compound & symmetry & case & method & remark & result & measured \\
\hline
BaHgPbSe$_{3}$ & #174 & at 2 GPa & DFT (PBE) & - & calculated band gap 0.00 eV & - \\
In$_{2}$Ga$_{2}$Se$_{3}$Te & #156 & +1% biaxial strain in the (0001) plane & DFT-LDA & - & energy relative to the unstrained cell 1.269 meV/atom; mean in-plane stress, positive in tension 0.727 GPa & - \\
WGa$_{2}$ & #194 & - & DFT (PBE) & doubtful: it includes the strain energy of another functional's geometry & energy of formation 0.59 eV per atom & - \\
HfMn$_{6}$Sn$_{6}$ & #191 & -1.5% biaxial strain in the (0001) plane & DFT (PBE) & - & density of states within about 0.4 eV of the Fermi level 0.535 states/eV per atom; spin polarisation near the Fermi level -3.47 %; largest spin moment on one atom 2.320 μB; energy relative to the unstrained cell 7.336 meV/atom; mean in-plane stress, positive in tension -4.559 GPa & unstrained HfMn6Sn6 (P6/mmm): ordered moment = 2.18 μB (powder, for Mn, 2 K, neutron diffraction) \\
BiSbSeTe2 & - & sheet & DFT-LDA & without LO-TO splitting & top optical phonon 184 cm⁻¹ & - \\
Co2GeSi & P21 & +1.2% uniaxial strain along [001] & PET-MAD-S 1.6+D3(BJ) (machine-learned potential) & - & volume 11.1 Å³ per atom & - \\
ordered Ta$_{0.25}$Nb$_{0.75}$N & #166 & at 3 GPa & DFT (r2SCAN) & - & density of states within about 0.2 eV of the Fermi level 0.432 states/eV per atom & - \\
ordered AlP$_{0.75}$As$_{0.25}$ & #38 & - & PBE+D2 & - & hole mass (harmonic mean over directions) 0.303 m_e & - \\
WTaC$_{2}$ & #166 & - & DFT (PBE) & - & density of states within about 0.2 eV of the Fermi level 0.385 states/eV per atom; mean Fermi velocity 7.391 10⁵ m/s & - \\
Li$_{2}$SnWO$_{6}$ & #83 & at 10 GPa & DFT (PBEsol) & - & lattice constant a 5.255 Å; lattice constant c 3.838 Å; density 6.462 g/cm³; mean distance to the nearest neighbour 1.971 Å; shortest distance from W to its first shell of neighbours 1.876 Å; longest distance from W to its first shell of neighbours 1.919 Å & - \\
Ba$_{2}$SeI$_{2}$ & #72 & - & HSE06@PBE & - & calculated smallest direct gap 3.522 eV & - \\
PtPdCo$_{2}$Si$_{4}$ & #6 & -2% uniaxial strain along [010] & DFT (PBE) & - & volume 13.4 Å³ per atom & - \\
YNbSi$_{2}$ & #31 & - & PET-MAD-S 1.6 (machine-learned potential) & without LO-TO splitting & top optical phonon 388 cm⁻¹ & - \\
VNiP & #216 & - & SevenNet-l3i5 (machine-learned potential) & - & energy of formation -0.38 eV per atom & - \\
TiTaC & #156 & on the lattice of TiMoC & DFT (PBEsol) & - & density of states within about 0.2 eV of the Fermi level 0.843 states/eV per atom; mean Fermi velocity 2.990 10⁵ m/s & - \\
InAlPBi & #25 & - & DFT (r2SCAN) & - & volume 28.6 Å³ per atom & - \\
TlAlAs$_{2}$ & #123 & - & PET-MAD-S 1.6 (machine-learned potential) & - & shear modulus (Hill average) 9.58 GPa; Young's modulus (Hill average) 26.95 GPa; elastic constant C11 86.34 GPa; elastic constant C12 40.33 GPa; elastic constant C13 33.58 GPa; elastic constant C33 58.69 GPa & - \\
WMo$_{4}$Re$_{12}$Mn$_{12}$ & #217 & - & DFT (PBE) & - & lattice constant a 9.191 Å & - \\
W2SSe3 & P3m1 & -0.5% uniaxial strain along [1-100] & GFN1-xTB (tight binding) & doubtful & mean electron mass 0.60 electron masses & - \\
Pd2HgAg & C2/m & +2% biaxial strain in the (010) plane, other dimensions held & DFT (PBE) & - & density of states at the Fermi level 0.512 states/eV per atom; energy relative to the unstrained cell 11.16 meV/atom; mean in-plane stress, positive in tension 4.862 GPa & - \\
InGa$_{2}$AlP$_{4}$ & #38 & -2% biaxial strain in the (100) plane & DFT (PBEsol) & - & lowest optical phonon at the zone centre (negative if imaginary) 56.70 cm⁻¹ & - \\
Ti$_{7}$NiSi$_{8}$ & #6 & +2.4% biaxial strain in the (001) plane, other dimensions held & DFT-LDA & - & calculated band gap 0.00 eV & - \\
Sn & Fm-3m & -2.4% uniaxial strain along [111] & DFT-LDA & doubtful: the k-mesh, or the interpolation on it, may be too coarse & volume 26.1 Å³ per atom & unstrained Sn (I41/amd): volume = 27.06 Å³/atom (298 K, diffraction) \\
tin(IV) sulfide & - & two-dimensional crystal, +4% uniaxial strain along a shortest lattice vector, other dimensions held & DFT (PBEsol) & - & electron affinity 5.48 eV & - \\